{"compound": "tetragonal BaTiO3", "space_group": "P4mm", "method": "GW (G0W0@PBE)", "computed VBM–CBM gap [eV]": 3.31, "measured": "band gap 3.3 eV (tetragonal)"}
{"compound": "LuF3", "space_group": "P-3m1", "system": "-3.6% uniaxial strain along [0001]", "method": "HSE06@PBE", "computed Eg^dir [eV]": 10.05}
{"compound": "tetragonal Mn2FeNi", "space_group": "P4mm, no. 99", "system": "+4.5% [100] uniaxial strain", "method": "revPBE", "remark": "doubtful", "D(E) averaged from about 0.2 eV below to about 0.2 eV above EF [states/eV per atom]": 1.117, "average vF [10⁵ m/s]": 3.017, "spin polarization P close to the Fermi level [%]": 12.30, "largest single-site spin moment (m_max) [μB]": 2.005}
{"compound": "orthorhombic C", "space_group": "Fmmm, no. 69", "method": "rev-vdW-DF2", "lowest optical phonon frequency at Γ (imaginary shown as negative) [cm-1]": 855.2}
{"compound": "tetragonal Ta2O5", "space_group": "I4/mmm, no. 139", "method": "PBEsol", "computed Eg^dir [eV]": 1.614, "measured": "Ta2O5 (Amm2): band gap 4.0 eV (powder, diffuse reflectance)"}
{"compound": "orthorhombic ordered AlP0.25As0.5Sb0.25", "space_group": "Pmm2, no. 25", "method": "rev-vdW-DF2", "cell volume per atom [Å3/atom]": 24.3}
{"compound": "rock-salt TiC", "space_group": "Fm-3m, no. 225", "method": "rSCAN", "D(E) averaged from about 0.2 eV below to about 0.2 eV above EF [states/eV per atom]": 0.130}
{"compound": "tetragonal SrO", "space_group": "P4/nmm, no. 129", "method": "rev-vdW-DF2", "remark": "without LO-TO splitting", "highest-frequency Γ mode without LO–TO splitting [cm-1]": 375, "measured": "SrO (Fm-3m): highest zone-centre phonon 227 cm⁻¹ (infrared dielectric response)"}
{"compound": "monoclinic HfZrTiSiO8", "space_group": "P2, no. 3", "system": "(100) plane strained biaxially by -1%", "method": "r²SCAN", "lattice constant a [Å]": 5.413, "unit cell dimension b [Å]": 5.363, "c [Å]": 5.513, "mass per unit volume [g cm⁻³]": 5.544, "mean nearest-neighbour distance [Å]": 1.874, "shortest O–X distance (X in the first shell) [Å]": 1.791}
{"compound": "wurtzite CdS", "space_group": "P6_3mc, no. 186", "system": "-1% [11-20] uniaxial strain", "method": "PBEsol", "remark": "doubtful", "direction-averaged optical dielectric constant": 6.286, "orientationally averaged refractive index in the long-wavelength limit": 2.507, "measured": "unstrained CdS (P63mc): electronic permittivity 5.24; unstrained CdS (wurtzite, P63mc): refractive index 2.529"}
{"compound": "rhombohedral Al3Ga3WO12", "space_group": "R3, no. 146", "method": "LDA", "hole conductivity effective mass (directional harmonic mean) [mₑ]": 2.134}
{"compound": "tetragonal RuCoNi", "space_group": "I4mm, no. 107", "method": "PET-OMat-S (machine-learned potential)", "Voigt–Reuss–Hill shear modulus [GPa]": 111.5, "Hill-averaged Young's modulus [GPa]": 279.2, "elastic modulus C11 [GPa]": 356.4, "elastic modulus C12 [GPa]": 74.44, "elastic modulus C13 [GPa]": 144.8, "elastic modulus C33 [GPa]": 249.7}